Calculated properties

Formula & Symmetry & Case & Functional & Remark & Result & experimental value \\
\hline
chalcopyrite GaAgS$_{2}$ & - & neutral Ag interstitial, calculated in a cell of 32 atoms & DFT (PBE) & - & calculated widest gap near the Fermi level 0.803 eV; calculated gap between filled and empty levels 0.000 eV & undoped GaAgS2 (chalcopyrite, I-42d): band gap = 2.55 eV \\
AlGaS$_{3}$ & R3c, No. 161 & neutral vacancy on the Ga sublattice, calculated in a cell of 40 atoms & DFT (PBEsol) & doubtful: the moment doesn't fit the electron count, so bands are partly filled on this k-mesh & calculated widest gap near the Fermi level 1.704 eV; calculated gap between filled and empty levels 0.000 eV & - \\
Cd6S5Se & P3m1 & neutral Se-on-S antisite (site 5 of 5), 36-atom cell & r2SCAN meta-GGA & - & calculated widest gap near the Fermi level 1.268 eV; calculated gap between filled and empty levels 1.268 eV & - \\
rock-salt NaF & Fm-3m & - & HSE06@PBE & - & calculated widest gap near the Fermi level 8.520 eV; calculated gap between filled and empty levels 8.520 eV & band gap = 11.5 eV (approximate) \\
AlGa$_{7}$As$_{8}$ & Pm, No. 6 & N atom occupying an As lattice site (site 1 of 6), 1 out of 16 & r2SCAN meta-GGA & - & calculated widest gap near the Fermi level 0.536 eV; calculated gap between filled and empty levels 0.536 eV & - \\
Al$_{2}$YN$_{3}$ & P$\bar{3}$m1, No. 164 & neutral N antisite on the Al site, calculated in a cell of 24 atoms & DFT (PBE) & - & calculated widest gap near the Fermi level 0.492 eV; calculated gap between filled and empty levels 0.492 eV & - \\
HfBaO$_{2}$S & P4mm, No. 99 & - & HSEsol & - & calculated widest gap near the Fermi level 3.999 eV; calculated gap between filled and empty levels 3.999 eV & - \\
Mn$_{3}$O$_{4}$ & I4$_{1}$/amd, No. 141 & - & HSE06 hybrid DFT & not the ground state & calculated widest gap near the Fermi level 2.359 eV; calculated gap between filled and empty levels 2.359 eV; largest spin moment on one atom 4.061 μB & ordered moment = 3.25 μB (hausmannite, for Mn, 4.7 K, octahedral B' site) \\
GeSi$_{2}$ & Cm, No. 8 & Ga atom occupying a Ge lattice site (site 4 of 4), 1 out of 12 & DFT (PBE) & - & calculated widest gap near the Fermi level 0.280 eV; calculated gap between filled and empty levels 0.000 eV & - \\
GaP & - & Te atom occupying a P lattice site, 1 out of 27 & DFT-LDA & - & calculated widest gap near the Fermi level 1.416 eV; calculated gap between filled and empty levels 0.000 eV & undoped GaP (sphalerite, F-43m): band gap = 2.24 eV (298 K) \\
La4HfZr3O14 & R-3m & H substituting for O (next to 2 Zr), 1 in 28 & r2SCAN meta-GGA & - & calculated widest gap near the Fermi level 3.217 eV; calculated gap between filled and empty levels 0.885 eV & - \\
GeO$_{2}$ & Pa$\bar{3}$, No. 205 & neutral vacancy on the Ge sublattice, calculated in a cell of 24 atoms & HSE06 hybrid DFT & - & calculated widest gap near the Fermi level 1.147 eV; calculated gap between filled and empty levels 0.252 eV; net spin moment of the cell 4 μB; largest spin moment on one atom 0.431 μB & undoped GeO2 (rutile, P42/mnm): band gap = 4.68 eV (10 K, optical absorption) \\
SiGe & P1, No. 1 & - & PBE0@PBE & - & calculated widest gap near the Fermi level 1.734 eV; calculated gap between filled and empty levels 1.734 eV & Si0.5Ge0.5 (alloy, amorphous): optical gap = 1.43 eV (film, hydrogenated a-Si,Ge:H, about 50 at.% Ge, magnetron sputtered, Tauc plot) \\
GeSiS$_{2}$Se$_{2}$ & C2, No. 5 & neutral vacancy on the Si sublattice, calculated in a cell of 30 atoms & DFT-LDA & - & calculated widest gap near the Fermi level 0.903 eV; calculated gap between filled and empty levels 0.903 eV & - \\
ZnMgO$_{2}$ & R3m, No. 160 & neutral vacancy on the Mg sublattice, calculated in a cell of 28 atoms & HSEsol & - & calculated widest gap near the Fermi level 2.552 eV; calculated gap between filled and empty levels 0.000 eV; net spin moment of the cell 2 μB; largest spin moment on one atom 0.578 μB & Mg0.5Zn0.5O (alloy): band gap = 4.5 eV (film, metastable solid solution) \\
BiAgCs$_{2}$Br$_{6}$ & Fm$\bar{3}$m, No. 225 & - & DFT-LDA & - & calculated widest gap near the Fermi level 1.082 eV; calculated gap between filled and empty levels 1.082 eV & band gap = 1.95 eV (double perovskite, single crystal, indirect) \\